Calculated properties

ordered Ge₀.₅Si₀.₅O₂ (P4̄2₁m, #113) | HSE06 hybrid DFT | net magnetic moment 0.00 μB/atom
Cs2NaAlCl6 (Fm-3m) | r²SCAN+U | density 3.22 g/cm³ | energy above competing phases 7 meV/atom
Cs₃Ag₂Ge₂Cl₉ (Cm, #8) | r2SCAN meta-GGA | calculated least direct gap 2.28 eV
Tl₃In₂F₇ (thallium indium fluoride) (P1, #1) | optB86b-vdW | formation energy -2.07 eV/atom
ordered Ga₀.₅Al₀.₅S (C2/m, #12) | r2SCAN meta-GGA | volume 24.2 Å³/atom
NbSbS2 (P-6m2), wavelength: 633, thickness: 10 | r2SCAN meta-GGA | least plasma energy over polarisations 1.01 eV | reflectance at 633 nm 58 % | plasmonic quality −ε1/ε2 at 633 nm 0.18 | lightness L* 76 | redness a* 5 | yellowness b* 3
Zn₂GaTaN₄ (zinc gallium tantalum nitride) (I4̄, #82) | HSE06 hybrid DFT | calculated band gap 3.67 eV
LiBeCl₃ (lithium beryllium chloride) (C2/m, #12), gap: HSE06, wavelength: 589, thickness: 500 | r²SCAN+rVV10 with independent particles and HSE06's gap, where absorption reaches 1 per μm | photon energy at which absorption reaches 1 per μm 7.82 eV
intermetallic LiTi₂Co (Fm3̄m, #225) | r2SCAN meta-GGA | density 4.97 g/cm³ | energy above competing phases 214 meV/atom | cohesive energy 3.91 eV/atom | states at Fermi level 0.57 per eV per atom
SrRhGe (strontium rhodium germanide) (P4/nmm, #129) | r²SCAN+rVV10 | net magnetic moment 0.00 μB/atom
LiPt2Zn (R3m) | r2SCAN meta-GGA | net magnetic moment 0.00 μB/atom
LS2 (Pbcn, #60) | r2SCAN meta-GGA | volume 11.0 Å³/atom; vs measured: volume = 11.06 Å³/atom (diffraction)
intermetallic YGa (Cmcm, #63) | r²SCAN, from the optical spectrum | plasma energy of the free electrons 3.23 eV
rhombohedral praseodymium orthoaluminate | r2SCAN meta-GGA | formation energy -3.58 eV/atom
YCuSb₂ (yttrium copper antimonide) (P4/nmm, #129) | r²SCAN+rVV10, from the optical spectrum | plasma energy of the free electrons 5.02 eV
cubic antiperovskite Na₃HSe | r2SCAN meta-GGA | volume 18.2 Å³/atom
CsSnF3 (R3c) | HSE06 hybrid DFT | calculated least direct gap 4.77 eV
Sr₂PdTiO₆ (strontium palladium titanium oxide) (R3̄, #148) | HSE06 hybrid DFT | calculated least direct gap 3.46 eV
NaCa₂BiH₂ (sodium calcium bismuth hydride) (Cmcm, #63) | r²SCAN with independent particles and r²SCAN's gap | electronic permittivity by independent particles 7.53 | spread of the onset of absorption between polarisations 0.16 eV
GeWO₄ (Cc, #9), start: r²SCAN | G0W0 from r²SCAN | least direct gap by G0W0 from r2SCAN 2.36 eV | excess of the least direct gap over the band gap by G0W0 from r2SCAN 0.05 eV
antifluorite diiridium phosphide | r2SCAN meta-GGA | phonon-limited resistivity at 300 K 3.8 μΩ cm
RbCuTe₂ (rubidium copper telluride) (P4/nmm, #129) | r²SCAN+rVV10, for the best-conducting or the mean polarisation | energy of the lowest plasmon for the best-conducting or the mean polarisation 2.70 eV
K2NbAsO2 (Cmc21), temperature: 300 | Boltzmann equation in PET-MAD, on a structure that the potential relaxed and DFT didn't | mean lattice thermal conductivity at 300 K by the Boltzmann equation in a learned potential 0.88 W/(m K) | lattice thermal conductivity in its best direction at 300 K by the Boltzmann equation in a learned potential 0.95 W/(m K) | lattice thermal conductivity in its worst direction at 300 K by the Boltzmann equation in a learned potential 0.76 W/(m K) | ratio of the best direction's lattice thermal conductivity to the worst's at 300 K by the Boltzmann equation in a learned potential 1.25 | mean lattice thermal conductivity with one isotope of each element at 300 K by the Boltzmann equation in a learned potential 0.88 W/(m K) | mean width of the phonons, as a share of their frequency, at 300 K by the Boltzmann equation in a learned potential 6.1 %
Ti₂TaS₃ (titanium tantalum sulfide) (P6̄m2, #187) | r2SCAN meta-GGA | density 6.90 g/cm³ | cohesive energy 5.73 eV/atom | states at Fermi level 0.499 per eV per atom